Computed values

compound, space group, system, theory, remark, result, measured
Cu4SnIn, F-43m, pressurized to 8 GPa, r²SCAN, doubtful, "near-Fermi-level density of states (DOS, window half-width ≈ 0.2 eV) 0.231 states/eV per atom", -
hcp Co, P63/mmc, -, WC, -, total magnetic moment per atom 1.55 μB per atom, saturation moment per atom 1.7 μB (bulk)
ordered TaPtS0.5Se3.5, Pm, "under biaxial strain of +2.25% in the (001) plane, other dimensions fixed", PBE+D3(BJ), -, "near-Fermi-level density of states (DOS, window half-width ≈ 0.4 eV) 0.371 states/eV per atom; strain energy 11.00 meV per atom; mean in-plane normal stress in the tension-positive convention 3.684 GPa", -
α-NaS, P-62m, -, r²SCAN, -, calculated energy band gap 1.17 eV, -
Hf4Zr2NbN7, C2/m, +3% uniaxial strain along [001], WC, -, "near-Fermi-level density of states (DOS, window half-width ≈ 0.4 eV) 0.337 states/eV per atom", -
W4S7Te, P3m1, -3% uniaxial strain along [11-20], GFN1-xTB (tight binding), doubtful: the gap is so narrow that the bands may be crossed or inverted, calculated energy band gap 0.08 eV, -
Sc2MoN2O2, P-6m2, -, GGA-PBEsol, -, calculated density 4.899 g/cm3; average nearest-neighbour interatomic distance 2.087 Å; a-axis length 3.220 Å; lattice parameter c 9.281 Å; average distance from the Sc site to its 6 nearest neighbors 2.251 Å, -
ScAlSb2, P4/mmm, -, r²SCAN, -, "near-Fermi-level density of states (DOS, window half-width ≈ 0.2 eV) 0.353 states/eV per atom; ⟨vF⟩ 5.965 10⁵ m/s", -
CuAu-ordered Ga2PAs, P-4m2, -, GGA-PBEsol, -, harmonic mean of the directional hole effective masses 0.143 m_e, -
Sn2ZnS2Se, P3m1, -, PET-OMAD-S (machine-learned potential), without LO-TO splitting, top zone-centre optical mode 336 cm^-1, -
ordered Zr1.5Ti1.5InC, Pmmm, -, SevenNet-l3i5 (machine-learned potential), without LO-TO splitting, top zone-centre optical mode 546 cm^-1, -
baddeleyite-type TaNO, -, "biaxial ε∥ = -1.5%, (001) plane", GGA-PBE, -, a-axis length 4.933 Å; length of lattice vector b 4.990 Å; lattice parameter c 5.276 Å; calculated density 10.92 g/cm3; average nearest-neighbour interatomic distance 2.014 Å; smallest first-neighbour distance of oxygen 1.997 Å, "TaNO (baddeleyite (monoclinic), P21/c): a = 4.967, b = 5.035, c = 5.183 Å (300 K, powder XRD, on the paper's own axes)"
ordered GaTe0.5Se0.5, Fmmm, "biaxial ε∥ = +1%, (001) plane", r²SCAN0, "doubtful: the step to a band edge, which was taken from another method's bands, may not hold here", calculated energy band gap 1.37 eV, "GaTe0.5Se0.5 (alloy, monoclinic, C2/m): band gap 1.8 eV (nanostructure, photoluminescence)"
Ni3Fe, Fm-3m, -, LDA, doubtful: it includes the strain energy of another functional's geometry, relative energy vs. the Pmmn polymorph 107.3 meV per atom, -
ordered WS0.75SeTe0.25, Cm, -, PET-OMAD-S+D3(BJ) (machine-learned potential), -, bulk modulus B0 74 GPa, -
SnSi5C6, Cm, "biaxial ε∥ = -3%, (001) plane", HSE06@PBE, -, calculated smallest direct gap 2.405 eV, -
ordered Sr0.5Ca0.5RuO3, I-42m, -, LDA, doubtful: it includes the strain energy of another functional's geometry, E_f -2.22 eV atom⁻¹, -
Sr2BiTaO6, Pmm2, using the Ba2BiTaO6 cell parameters, GGA-PBEsol, -, conduction-band effective mass 2.08 m_e, -
Cd2AsBr, P3m1, -, PBEsol0, -, calculated smallest direct gap 0.672 eV, -
AuGa, Pnma, -, GGA-PBEsol, -, volume 17.4 A^3/atom, volume 17.14 Å³/atom (diffraction)
TiPSe3, R-3, -, PBE+D3(BJ), -, E_f -0.54 eV atom⁻¹, -
ZrSn3Se8, P-3m1, +1.5% strain applied along the [1-100] axis, SevenNet-l3i5+D3(BJ) (machine-learned potential), -, strain energy 1.154 meV per atom; uniaxial stress (tension positive) 0.954 GPa, -
PtCuAl, I4mm, pressurized to 3 GPa, GGA-PBE, -, "near-Fermi-level density of states (DOS, window half-width ≈ 0.2 eV) 0.363 states/eV per atom; ⟨vF⟩ 8.226 10⁵ m/s", -
LiZr2S4, C2/m, "biaxial ε∥ = -3.6%, (100) plane", r²SCAN, -, volume 19.4 A^3/atom, -
Na2WO4, Fd-3m, "biaxial ε∥ = +2.4%, (001) plane", LDA, -, harmonic mean of the directional hole effective masses 4.248 m_e, -
Mg2SiO4, Pbam, -, rigid-ion Morse (force field), -, volume 9.4 A^3/atom, "Mg2SiO4 (Pnma): volume 10.34 Å³/atom (296 K, diffraction)"
Ge3SSe2, Immm, -, LDA, -, Hill-averaged shear modulus GH 54.95 GPa; Young's modulus (Voigt–Reuss–Hill average) 131.3 GPa; Poisson's ratio νH in the Hill approximation 0.195; polycrystalline P-wave velocity 5.090 km/s; aggregate shear-wave velocity VS 3.135 km/s; elastic Debye temperature θD 378.2 K, -
InP, -, -, PET-OMAD-S+D3(BJ) (machine-learned potential), -, bulk modulus B0 71 GPa, bulk modulus 72.5 GPa
SbVN2Cl2, -, "free-standing 2D crystal, isotropic in-plane strain of +1.6%", LDA, -, vacuum work function 5.99 eV, -
MoCrO5S, Pm, -1.5% biaxial strain in the (001) plane, r²SCAN+rVV10, -, min. optical phonon freq. at Γ (imag. as negative) -29.89 cm^-1, -
ordered CdS0.4Se0.2Te0.4, R3m, "biaxial ε∥ = +2%, (0001) plane", GGA-PBEsol, -, out-of-plane strain normal to (0001) -1.674 %, -
RbYCdN2, P-4m2, -, GGA-PBEsol, -, a-axis length 4.151 Å; lattice parameter c 6.593 Å; calculated density 4.601 g/cm3; average nearest-neighbour interatomic distance 2.461 Å, -